When tetragonal titanium ruthenium silicide (Ti$_{4}$Ru$_{5}$Si) [P4/mmm] is calculated with DFT (r2SCAN), the cell volume per atom is 14 A^3/atom.
When orthorhombic AlB$_{2}$PAs$_{2}$ [Imm2] is calculated with hybrid DFT (HSE06), the cell volume per atom is 16 A^3/atom.
When rhombohedral magnesium iron germanide (MgFe$_{6}$Ge$_{4}$) [R$\bar{3}$m] is calculated with MACE-MPA-0 (machine-learned potential), the cell volume per atom is 13 A^3/atom.
When ZnMoO4 [P2/c] is calculated with hybrid DFT (HSE06), the cell volume per atom is 11 A^3/atom. In experiments on ZnMoO4 (P-1), the volume is 14.27 Å³/atom (diffraction).
We ran DFT-PBEsol on tetragonal Ni-Cu-Zn compound Ni$_{4}$Cu$_{3}$Zn [I4/mmm] and found that its cell volume per atom is 11 A^3/atom.
When orthorhombic BaScAgS$_{2}$Se [Cmcm] is calculated with r2SCAN+rVV10, the cell volume per atom is 24 A^3/atom.
When orthorhombic Nb-Mn-Fe-Al compound Nb$_{2}$MnFe$_{2}$Al [Cmcm] is calculated with hybrid DFT (HSE06) (remark: doubtful), the cell volume per atom is 15 A^3/atom.
When monoclinic barium bismuth sulfide (Ba$_{4}$Bi$_{2}$S) [C2/m] is calculated with DFT (r2SCAN), the cell volume per atom is 41 A^3/atom.
We ran DFT (r2SCAN) on CaHfN2 [R-3m] and found that its cell volume per atom is 13 A^3/atom.
We ran DFT-PBEsol on trigonal Ti-Co-Cu compound Ti$_{3}$Co$_{2}$Cu [P$\bar{3}$m1] and found that its cell volume per atom is 13 A^3/atom.
We ran DFT (r2SCAN) on Sc4Si2N [I4/mmm] and found that its cell volume per atom is 18 A^3/atom.
When rhombohedral Cu$_{4}$C$_{4}$N$_{4}$Se$_{3}$S [R3m] is calculated with DFT-PBEsol, the cell volume per atom is 18 A^3/atom.
When D022 VAl$_{3}$ is calculated with PET-OMat-S (machine-learned potential), the cell volume per atom is 15 A^3/atom.
When triclinic SnGeS$_{2}$Se$_{2}$ [P1] is calculated with rev-vdW-DF2, the cell volume per atom is 23 A^3/atom.
When CdZn2SSe2 [C222] is calculated with DFT (r2SCAN), the cell volume per atom is 21 A^3/atom.
We ran PET-OMat-S (machine-learned potential) on tetragonal lanthanum ruthenium nickel arsenide (LaRuNiAs$_{2}$) [P4/nmm] and found that its cell volume per atom is 18 A^3/atom.
We ran DFT (r2SCAN) on monoclinic NaMnSi$_{2}$O$_{6}$ [C2/c] and found that its cell volume per atom is 11 A^3/atom. When NaMnSi2O6 (C2/c) is measured, the volume is 10.60 Å³/atom (diffraction).
We ran DFT (r2SCAN) on tetragonal V-Mo-Ni compound V$_{2}$MoNi [P4/mmm] and found that its cell volume per atom is 13 A^3/atom.
We ran r2SCAN+D3(BJ) on orthorhombic SiAs$_{2}$ and found that its cell volume per atom is 23 A^3/atom. Measurements on SiAs2 (Pa-3) find a volume of 18.21 Å³/atom (diffraction).
When monoclinic AlGa$_{3}$NPAs$_{2}$ [Cm] is calculated with GFN1-xTB (tight binding), the cell volume per atom is 20 A^3/atom.
We ran PET-OMat-S (machine-learned potential) on rhombohedral CuCNSe [R3m] and found that its cell volume per atom is 20 A^3/atom.
We ran MACE-MPA-0 (machine-learned potential) on tetragonal barium gold oxide (Ba$_{2}$AuO$_{4}$) [I4/mmm] and found that its cell volume per atom is 17 A^3/atom.
When Ga4As3Bi [P-43m] is calculated with hybrid DFT (HSE06), the cell volume per atom is 25 A^3/atom.
We ran r2SCAN+rVV10 on trigonal manganese gallium selenide (Mn$_{2}$Ga$_{2}$Se$_{5}$) [P$\bar{3}$m1] (remark: not the ground state) and found that its cell volume per atom is 23 A^3/atom.